Crystal & Symmetry & System & Method & Remark & Top optical phonon [cm-1] & measured \\
\hline
monoclinic HfO$_{2}$ & P2$_{1}$/c & - & PBEsol & doubtful; without LO-TO splitting & 768 & highest zone-centre phonon 774 cm⁻¹ (monoclinic, highest Raman-active mode, Raman spectroscopy) \\
tetragonal CsO$_{2}$ & I4/mmm & -1.2% biaxial strain parallel to (001) & r²SCAN & without LO-TO splitting & 1192 & unstrained CsO2 (I4/mmm): highest zone-centre phonon 1134 cm⁻¹ (powder, 295 K, Raman) \\